compound & space group & case & theory & remark & result & expt. \\
\hline
MgTa2Pd9 & P4/mmm & substitutional Sc impurity at the Ta site, sublattice concentration 1/8 & r²SCAN & - & unit-cell edge length a 3.937 Å; unit cell dimension c 11.79 Å; average distance from the dopant site to its 12 nearest neighbors 2.805 Å; change in average atomic volume 0.207 % & - \\
In2Al3P5 & R3m & - & GGA-PBEsol & - & unit-cell edge length a 3.981 Å; unit cell dimension c 48.85 Å; ρ 3.458 g/cm3; average nearest-neighbor distance 2.408 Å; smallest interatomic separation 2.354 Å & - \\
V6CoRh & Pm-3 & - & r²SCAN & - & unit-cell edge length a 4.691 Å; ρ 7.522 g/cm3; average nearest-neighbor distance 2.386 Å; mean separation ⟨d⟩ between cobalt and its 12 closest neighbors 2.614 Å & - \\
inverse spinel Co2TiO4 & Imma & substitutional Ta impurity at the Ti site, sublattice concentration 1/4 & r²SCAN & not the ground state & unit-cell edge length a 5.926 Å; lattice parameter b 5.984 Å; unit cell dimension c 8.541 Å; average distance from the dopant site to its 6 nearest neighbors 2.001 Å; change in average atomic volume 1.639 % & - \\
Mg2HfTiN4 & P2/m & substitutional Nb impurity at the Hf site, sublattice concentration 1/4 & r²SCAN & - & unit-cell edge length a 5.347 Å; lattice parameter b 3.085 Å; unit cell dimension c 5.331 Å; average distance from the dopant site to its 6 nearest neighbors 2.120 Å; change in average atomic volume -0.929 % & - \\
IrCu2Al9 & P4/mmm & - & r²SCAN & - & unit-cell edge length a 3.870 Å; unit cell dimension c 11.65 Å & - \\
GaS & R-3m & substitutional Mo impurity at the S site, sublattice concentration 1/14 & r2SCAN+rVV10 & - & unit-cell edge length a 3.607 Å; unit cell dimension c 22.09 Å; average distance from the dopant site to its 3 nearest neighbors 2.638 Å; change in average atomic volume -3.984 % & - \\
Y3Pt2Au3 & P31m & substitutional Zr impurity at the Y site, sublattice concentration 1/9 & GGA-PBEsol & - & unit-cell edge length a 7.252 Å; unit cell dimension c 3.600 Å; average distance from the dopant site to its 10 nearest neighbors 2.932 Å; change in average atomic volume -1.377 % & - \\
Ta8Ag & I4/mmm & - & r²SCAN & - & unit-cell edge length a 9.699 Å; unit cell dimension c 3.434 Å & - \\
Nb4GaC3 & P63/mmc & substitutional P impurity at the C site (site 1 of 2), 16.7% P substitution & r²SCAN & - & unit-cell edge length a 3.197 Å; unit cell dimension c 24.46 Å; average distance from the dopant site to its 6 nearest neighbors 2.585 Å; change in average atomic volume 5.037 % & - \\
Li2CdSiS4 & I-4 & substitutional vanadium impurity at the Si site, sublattice concentration 1/4 & r²SCAN & - & unit-cell edge length a 5.631 Å; unit cell dimension c 10.63 Å; average distance from the dopant site to its 4 nearest neighbors 2.215 Å; change in average atomic volume 1.033 % & - \\
SiC & Cm & - & r²SCAN & - & unit-cell edge length a 23.04 Å; lattice parameter b 2.998 Å; unit cell dimension c 4.353 Å; β (conventional cell) 100.5 degrees & - \\
MgCdSSe & Pmc21 & substitutional As impurity at the Se site, sublattice concentration 1/8 & HSE & - & unit-cell edge length a 4.148 Å; lattice parameter b 7.302 Å; unit cell dimension c 6.835 Å; average distance from the dopant site to its 4 nearest neighbors 2.657 Å; change in average atomic volume 0.360 % & - \\
Ca2Ir4InGe3 & C222 & substitutional As impurity at the Ge site (5-fold site), sublattice concentration 1/9 & r²SCAN & - & unit-cell edge length a 5.912 Å; lattice parameter b 5.907 Å; unit cell dimension c 10.64 Å; average distance from the dopant site to its 5 nearest neighbors 2.446 Å; change in average atomic volume -0.498 % & - \\
La2CuSbS5 & Ima2 & - & r²SCAN & - & unit-cell edge length a 13.30 Å; lattice parameter b 7.605 Å; unit cell dimension c 7.707 Å & a = 13.401, b = 7.592, c = 7.598 Å (single crystal, single-crystal X-ray diffraction, on the paper's own axes) \\
HgS & Pmmn & - & HSE & - & unit-cell edge length a 4.214 Å; lattice parameter b 13.16 Å; unit cell dimension c 6.185 Å; ρ 6.757 g/cm3; average nearest-neighbor distance 2.534 Å; smallest interatomic separation 2.518 Å & HgS (cinnabar, P3121): density = 8.12 g/cm³ (293 K) \\
TaMo6 & I4/mmm & - & r²SCAN & - & unit-cell edge length a 3.167 Å; unit cell dimension c 22.25 Å; ρ 11.26 g/cm3; average nearest-neighbor distance 2.723 Å; smallest interatomic separation 2.712 Å & - \\
MgNb2Ir2 & P4/mbm & substitutional Hf impurity at the Nb site, sublattice concentration 1/12 & r²SCAN & - & unit-cell edge length a 7.610 Å; unit cell dimension c 3.001 Å; average distance from the dopant site to its 12 nearest neighbors 2.943 Å; change in average atomic volume 0.435 % & - \\
K2ZnBr4 & P21/m & - & HSE & - & unit-cell edge length a 7.442 Å; lattice parameter b 7.612 Å; unit cell dimension c 9.167 Å; β (conventional cell) 108.2 degrees & a = 7.215, c = 9.188 Å (X-ray diffraction, on the paper's own axes) \\
TaNbIn & I4mm & substitutional Ga impurity at the In site, sublattice concentration 1/9 & r²SCAN & - & unit-cell edge length a 3.491 Å; unit cell dimension c 9.347 Å; average distance from the dopant site to its 10 nearest neighbors 2.923 Å; change in average atomic volume -1.276 % & - \\
Ba3Mg4La & P4/mmm & substitutional Y impurity at the La site, sublattice concentration 1/4 & r²SCAN & - & unit-cell edge length a 4.176 Å; unit cell dimension c 17.66 Å; average distance from the dopant site to its 8 nearest neighbors 3.302 Å; change in average atomic volume -1.249 % & - \\
KLi6BiO6 & R-3m & Sb substituting for Bi, 1 in 4 & r²SCAN & - & unit-cell edge length a 8.352 Å; unit cell dimension c 7.245 Å; average distance from the dopant site to its 6 nearest neighbors 2.022 Å; change in average atomic volume -1.533 % & - \\
CrB-type YGe & Cmcm & - & r²SCAN & - & unit-cell edge length a 4.285 Å; lattice parameter b 10.73 Å; unit cell dimension c 3.954 Å; ρ 5.901 g/cm3; average nearest-neighbor distance 2.828 Å; smallest interatomic separation 2.686 Å & a = 4.262, b = 10.694, c = 3.941 Å (powder, diffraction, on the paper's own axes) \\
CoNiGeSi & Pmm2 & - & GGA-PBEsol & - & unit-cell edge length a 2.970 Å; lattice parameter b 3.347 Å; unit cell dimension c 4.760 Å; ρ 7.664 g/cm3; average nearest-neighbor distance 2.355 Å; smallest interatomic separation 2.332 Å & - \\